Formula & Space group & Case & Theory & Remark & Result & expt. \\
\hline
Fe$_{3}$Ge & Pm$\bar{3}$m & - & TPSS & - & D(E) averaged from about 0.2 eV below to about 0.2 eV above E$_{F}$ 0.765 states/eV per atom; average band velocity magnitude at E$_{F}$ 2.789 10⁵ m/s; spin polarization near the Fermi level -24.83 %; maximum spin magnetic moment on a single atom 2.261 μ_B & ordered moment 2.2 μB (for Fe, by magnetisation measurements) \\
Sr$_{2}$FeMoSe$_{6}$ & Fm$\bar{3}$m & - & DFT-r2SCAN & - & D(E) averaged from about 0.2 eV below to about 0.2 eV above E$_{F}$ 0.734 states/eV per atom; spin polarization near the Fermi level 20.68 %; maximum spin magnetic moment on a single atom 3.516 μ_B & - \\
TiAu4 & I4/m & +2% biaxial strain in the (001) plane & DFT-HSE06 & doubtful: the average over energy may be far from the value at the Fermi level itself, and can even change the other way & D(E) averaged from about 0.2 eV below to about 0.2 eV above E$_{F}$ 0.254 states/eV per atom & - \\
SO$_{2}$ & Aea2 & ε = +1.6% along [100], all other strain components zero & r²SCAN+D3(BJ) & - & optical transition energy (median) 9.474 eV; strain energy -0.126 meV atom⁻¹; applied uniaxial stress (σ > 0 for tension) 0.316 GPa & - \\
Br & I$\bar{4}$3m & - & GLLB-SC & - & reciprocal of the direction-averaged inverse hole effective mass 2.379 m_0 & - \\
HfS$_{5}$ & Cmcm & at the lattice parameters of TiS$_{5}$ & r²SCAN+D3(BJ) & - & refractive index at 589 nm 2.797; refractive index at 193 nm 2.454; k (193 nm) 1.878 & - \\
Ta$_{3}$Ti$_{3}$WIr$_{5}$ & Cmm2 & at 10 GPa & DFT (LDA) & - & D(E) averaged from about 0.4 eV below to about 0.4 eV above E$_{F}$ 0.652 states/eV per atom & - \\
MgHgSe$_{2}$ & P$\bar{6}$m2 & - & WC & - & D(E) averaged from about 0.2 eV below to about 0.2 eV above E$_{F}$ 0.103 states/eV per atom & - \\
Sr$_{2}$CdGeN & P2$_{1}$/m & biaxially strained by -3% in the (001) plane, cell otherwise fixed & PET-MAD-S 1.6 (machine-learned potential) & - & strain energy 17.76 meV atom⁻¹; average in-plane stress (tensile positive) -4.110 GPa & - \\
Ti$_{5}$WRe$_{4}$ & P4/mmm & at 4 GPa & MACE-MPA-0 (machine-learned potential) & - & average volume per atom 15.0 Å³/atom & - \\
NbS$_{3}$ & Cmcm & - & DFT (LDA) & - & D(E) averaged from about 0.2 eV below to about 0.2 eV above E$_{F}$ 0.263 states/eV per atom & - \\
BaGdS$_{2}$ & R$\bar{3}$m & ε$_{biax}$ = -1.2% in the (0001) plane & DFT-PBEsol & - & length of lattice vector a 4.041 Å; lattice constant c 21.32 Å; ρ$_{calc}$ 5.929 g/cm³; average nearest-neighbor distance 2.863 Å; distance from gadolinium to the closest atom in its first coordination shell 2.786 Å; longest Gd bond length in the first coordination shell 2.786 Å & - \\
Cu2SO4 & P2/c & - & DFT-r2SCAN & doubtful: it includes the strain energy of another functional's geometry & E$_{form}$ -0.91 eV/atom & Cu2SO4 (Fddd): formation enthalpy -748 kJ/mol (298.15 K) \\
Ti$_{3}$Fe$_{4}$Ga & P4/mmm & ε$_{biax}$ = +1.5% in the (001) plane & PET-OMat-S (machine-learned potential) & - & average volume per atom 12.9 Å³/atom & - \\
Bi2Te3-type In$_{2}$Te$_{3}$ & R$\bar{3}$m & +2.25% strain applied along the [11$\bar{2}$0] axis & r²SCAN+D3(BJ) & - & D(E) averaged from about 0.2 eV below to about 0.2 eV above E$_{F}$ 0.225 states/eV per atom; strain energy 2.786 meV atom⁻¹; applied uniaxial stress (σ > 0 for tension) 1.277 GPa & - \\
Ca$_{2}$Sr$_{2}$SiGe & P$\bar{4}$m2 & - & M06 & - & theoretical energy band gap 1.72 eV & - \\
Ga$_{3}$AlN$_{2}$As$_{2}$ & Pm & - & DFT-r2SCAN & - & 589 nm reflectivity 29.14 %; refractive index at 589 nm 3.324; k (589 nm) 0.263; refractive index at 193 nm 1.974; k (193 nm) 2.500 & - \\
Fr3YLu2S6 & C2/m & at 1 GPa & DFT-HSE06 & - & theoretical energy band gap 2.95 eV & - \\
Cd$_{5}$Hg$_{2}$STe$_{6}$ & Cm & - & PET-OMat-S+D3(BJ) (machine-learned potential) & - & lowest zone-center optical phonon frequency (negative if imaginary) 18.66 cm^-1 & - \\
Rh$_{10}$HfGe$_{5}$ & Pm & - & DFT-HSE06 & - & E$_{form}$ -0.79 eV/atom & - \\
UAu$_{2}$Si$_{2}$ & I4/mmm & - & DFT-PBEsol & - & length of lattice vector a 4.147 Å; lattice constant c 10.38 Å; ρ$_{calc}$ 12.81 g/cm³; average nearest-neighbor distance 2.552 Å & a = 4.229, c = 10.25 Å (ThCr2Si2 type, annealed at 500 C, X-ray powder diffraction) \\
TiNbN2 & P4/mmm & +1.6% biaxial strain in the (001) plane & DFT (LDA) & - & theoretical energy band gap 0.00 eV & - \\
VMnCoNi & Pmmm & - & DFT-PBEsol & doubtful & orbital moment m$_{orb}$ of the most strongly magnetic element 0.014 μ_B; Voigt–Reuss–Hill shear modulus 124.4 GPa; aggregate Young's modulus Y (VRH) 315.0 GPa; Poisson's ratio (Voigt–Reuss–Hill average) 0.267; isotropic aggregate V$_{P}$ 6.754 km/s; polycrystalline transverse sound velocity 3.811 km/s & - \\
Mg3AuIn2 & P4/mmm & - & DFT-r2SCAN & - & theoretical energy band gap 0.00 eV & - \\